Simulation summary

Within DFT-PBE, IrCo3 (Cmc2_1) is found to have an E_f of 0.0 eV/atom.
CdGe2Br6 (P-3m1) was studied in optB88-vdW, where its E_f equals -1.0 eV/atom.
Hg3SSeTe (P3m1) was studied in revPBE+D3, where its theoretical band gap equals 0.0 eV.
Within DFT-PBE, BaSnZrNbO6 (P4mm) is found to have a theoretical band gap of 0.0 eV.
InGa2N3 (P6_3mc) (-0.5% (0001) biaxial strain) was studied in DFT-PBE, where its theoretical smallest direct gap equals 0.450 eV.
Cs2LiLaF6 (Fm-3m) was studied in SevenNet-0 (machine-learned potential), where its E_f equals -3.3 eV/atom.
Within DFT-r2SCAN, Pb3HfZr2Se9 (P3m1) (under 4 GPa pressure) is found to have a relative volume change of -6.560 %.
Within GW (G0W0@PBE), rutile HfO2 (+3% (001) biaxial strain, out-of-plane dimension fixed) is found to have a theoretical band gap of 5.2 eV. Experiment gives unstrained HfO2 (phase not stated) a band gap of 5.5 eV (bulk).
ScN (P6_3/mmc) (starting prototype: NiAs) was studied in DFT-PBEsol, where its incompressibility equals 198 GPa. In the lab, ScN (Fm-3m) shows a bulk modulus of 221 GPa (powder, synchrotron XRD in a diamond anvil cell to 53.9 GPa).
W4S3Se5 (Cm) (+1.5% biaxial strain in the (100) plane) was studied in AM05, where its theoretical band gap equals 0.8 eV.
Within rev-vdW-DF2, Ru2TiAl3 (Pmmm) (remark: doubtful: it includes the strain energy of another functional's geometry) is found to have an E_f of -0.5 eV/atom.
Within DFT-r2SCAN, Ge3C2S2 (P3) (+1% (0001) biaxial strain) is found to have an energy difference ΔE with respect to the unstrained lattice of 0.359 meV/atom and an average in-plane stress (tensile positive) of 0.428 GPa.
Ag5PS4 (Cmc2_1) was studied in TPSS, where its theoretical smallest direct gap equals 0.872 eV.
BaTi2Cr2O9 (Pmmn) was studied in PBE+U, where its volume per atom equals 12 Å³ per atom.
ordered W0.5Mo0.5SSe (Pm) (+4.5% axial strain in the [100] direction) was studied in PBE0, where its theoretical band gap equals 1.9 eV. When W0.5Mo0.5SSe (alloy, P63/mmc) is measured, the optical gap is 1.74 eV (nanostructure, UV-Vis absorbance).
Within r²SCAN+D3(BJ), Bi8Te9 (R-3m) (+1% biaxial strain in the (0001) plane) is found to have a volume per atom of 35 Å³ per atom. When unstrained Bi8Te9 (R-3m) is measured, the volume is 34.02 Å³/atom (diffraction).
MoSeTe (P-6m2) was studied in optB88-vdW, where its theoretical smallest direct gap equals 0.544 eV.
Within DFT-PBEsol, NiZnGa4 (C2/m) (-1.5% (001) biaxial strain) is found to have a lattice parameter along the a axis of 6.982 Å, a b-axis length of 4.010 Å, a unit-cell edge length c of 7.256 Å, a mass per unit volume of 6.977 g/cm^3, a ⟨d_NN⟩ of 2.429 Å and a distance from zinc to the closest atom in its first coordination shell of 2.539 Å.
Within DFT-PBE, MoFeP2 (P-3m1) is found to have a mass per unit volume of 6.713 g/cm^3, a ⟨d_NN⟩ of 2.314 Å, a lattice parameter along the a axis of 3.271 Å, a unit-cell edge length c of 5.705 Å and an average nearest-neighbor distance at the 6-coordinate Fe site of 2.256 Å.
PdNi (R-3m) was studied in WC, where its D(E) averaged from about 0.2 eV below to about 0.2 eV above E_F equals 1.671 states/eV per atom, its mean Fermi speed equals 2.758 10⁵ m/s, its spin polarisation near the Fermi level equals -79.54 % and its maximum local spin moment equals 0.812 Bohr magnetons.
Within DFT-PBEsol, tetrataenite (FeNi) (+2% (001) biaxial strain) is found to have a net magnetic moment μ of 1.6 Bohr magnetons per atom. Measurements on unstrained FeNi (alloy, Fm-3m) find a saturation moment per atom of 1.64 μB (magnetic induction).
Within DFT (LDA), CrMnSeTe (P3m1) (in the CrFeSeTe lattice) is found to have a theoretical band gap of 0.0 eV.
Within DFT-PBE, Ho2Re4Ni5 (Ibam) is found to have a lattice parameter along the a axis of 8.185 Å, a b-axis length of 16.82 Å and a unit-cell edge length c of 4.824 Å.
AuAsP2Se7 (C2) was studied in DFT-PBE (remark: doubtful: it includes the strain energy of another functional's geometry), where its E_f equals 0.1 eV/atom.